We ran GGA-PBE on a F dopant on an O site (F_O) (2-fold site) in tetragonal Cs2SrV4O12 in No. 123 (with 4.17% fluorine) and found that its lattice constant a is 8.019 Å, its lattice constant c is 5.705 Å, its mean distance from the doped site to its 2 nearest neighbours is 1.963 Å and its change in volume per atom is 0.634 %.
When monoclinic SnGe2SiO8 in No. 3 is calculated with GGA-PBE, the volume is 10.0 Å³/atom.
We ran rev-vdW-DF2 on a 2D sheet of monoclinic Sn2SSe in No. 11 (1 monolayer) and found that its electron affinity is 3.58 eV.
When α-Si3N4 is calculated with GGA-PBEsol (remark: doubtful: it includes the strain energy of another functional's geometry), the energy of formation is -1.22 eV/atom. In experiments on Si3N4 (P31c), the formation enthalpy is -1.227 eV/atom (α).
When a Pb dopant on a Bi site (Pb_Bi) (6-fold site) in rhombohedral LaBi2FeO6 in No. 146 (site fraction 1/8) is calculated with GGA-PBEsol, the theoretical widest gap near the Fermi level is 0.275 eV.
When a thin (010)-oriented layer of MgIn2 (thickness ≈ 9 Å, indexed as {001} in the underlying tetragonal cell) is calculated with PBEsol+D3, the density of states within about 0.2 eV of the Fermi level is 0.518 states/eV per atom.
When the (110) surface of tetragonal Sc2CN in No. 123 (9.2 Å thick film) is calculated with GGA-PBE, the mean distance to the nearest neighbour is 2.247 Å, the distance between the film's outermost nuclei is 6.969 Å and the shortest distance between two atoms is 2.164 Å.
When a neutral Rh vacancy in RhF3 in R-3c (32-atom cell, Rh-rich) is calculated with GGA-PBEsol (remark: doubtful: it includes the strain energy of another functional's geometry), the defect formation energy is 3.31 eV.
When TaNb2V3N6 in P-6m2 is calculated with PET-OMAD-S (machine-learned potential), the energy of formation is -1.32 eV/atom.
We ran GGA-PBEsol on a (11-20) film of ZrWC2 (about 9 Å thick (on the ordered crystal's own axes)) and found that its work function is 3.89 eV.
We ran AM05 on a neutral missing Ag atom (V_Ag) in cubic AgPdAl2 in No. 225 (32-atom cell, μ_i = μ_i(pure element)) (remark: doubtful: it includes the strain energy of another functional's geometry) and found that its defect formation energy is 0.23 eV.
When orthorhombic CrSBr in No. 59 is calculated with r²SCAN, the largest spin moment on one atom is 2.782 μB. Measurements on it find an ordered moment of 3.09 μB (orthorhombic FeOCl-type, for Cr, 1.8 K, neutron powder diffraction).
We ran HSE06@PBE on the (11-20) surface of trigonal CaGaGeH in No. 156 (4.2 Å thick film) and found that its theoretical smallest direct gap is 1.702 eV.
When the (11-20) surface of trigonal GaAlAsSb in No. 156 (4.2 Å thick film) is calculated with HSE06, the electron affinity is 3.57 eV.
When P substituting for N (site 3 of 4) in WMo7N8 in Pmm2 (6.25% P) is calculated with r²SCAN, the lattice constant a is 2.877 Å, the lattice constant b is 11.51 Å, the lattice constant c is 4.984 Å, the mean distance from the doped site to its 6 nearest neighbours is 2.308 Å and the change in volume per atom is 3.018 %.
When trigonal Cs6Cu2SO in No. 164 is calculated with HSE06, the theoretical band gap is 2.40 eV.